{"compound": "Au₅Zn₄Al", "space_group": "#123", "method": "HSE12+SOC", "theoretical energy band gap [eV]": 0.00}
{"compound": "La4AuAg2In", "space_group": "R-3m", "method": "BEEF-vdW", "theoretical energy band gap [eV]": 0.00}
{"compound": "Ga₇AlN₈", "space_group": "#8", "system": "at a pressure of 8 GPa", "method": "DFT (LDA)", "theoretical energy band gap [eV]": 2.55}
{"compound": "Cu₃NiSe₂S₂", "space_group": "#35", "method": "DFT (r2SCAN)", "theoretical energy band gap [eV]": 0.00}
{"compound": "NbCo4Ti5", "space_group": "P4/mmm", "system": "at 9 GPa", "method": "hybrid DFT (HSE06)", "theoretical energy band gap [eV]": 0.00}
{"compound": "SrAg₃Al₂", "space_group": "#191", "method": "DFT (r2SCAN)", "theoretical energy band gap [eV]": 0.00}
{"compound": "Cr₂Se₂ClI", "space_group": "#25", "system": "under biaxial strain of +1% in the (001) plane", "method": "GW (G₀W₀@r2SCAN)", "theoretical energy band gap [eV]": 1.51}
{"compound": "antiperovskite Ba₃SnO", "system": "at a pressure of 4 GPa", "method": "N12", "theoretical energy band gap [eV]": 0.00}
{"compound": "CaSrTi₂O₆", "space_group": "#123", "method": "PBE0", "theoretical energy band gap [eV]": 4.02}
{"compound": "SiH₃F", "space_group": "#14", "method": "DFT (LDA)", "theoretical energy band gap [eV]": 5.66}
{"compound": "antifluorite Mg2Ge", "space_group": "Fm-3m", "system": "+2% biaxial strain in the (111) plane, other dimensions held", "method": "hybrid DFT (HSE06)", "theoretical energy band gap [eV]": 0.47, "experiment": "unstrained Mg2Ge (Fm-3m): band gap = 0.54 eV (polycrystal)"}
{"compound": "cotunnite (PbCl₂)", "space_group": "#62", "method": "GW (G₀W₀@HSE06)", "theoretical energy band gap [eV]": 5.68, "experiment": "band gap = 4.86 eV (probably a direct gap, at an unstated temperature, from optical spectra, on microcrystals embedded in NaCl)"}
{"compound": "LiFeO3", "space_group": "R-3", "method": "hybrid DFT (HSE06)", "theoretical energy band gap [eV]": 2.62}
{"compound": "In₂Zr₂Se₃S₃", "space_group": "#6", "system": "(001) biaxial strain, ε∥ = +3%, ε⊥ = 0", "method": "DFT-PBEsol", "theoretical energy band gap [eV]": 0.00}
{"compound": "PbZrSn₂O₇", "space_group": "#11", "method": "sX-LDA", "theoretical energy band gap [eV]": 3.35}
{"compound": "Pt₂S₂SeTe", "space_group": "#1", "system": "P1 atomic arrangement with 50% mixed pairs", "method": "r2SCAN+rVV10", "theoretical energy band gap [eV]": 0.00}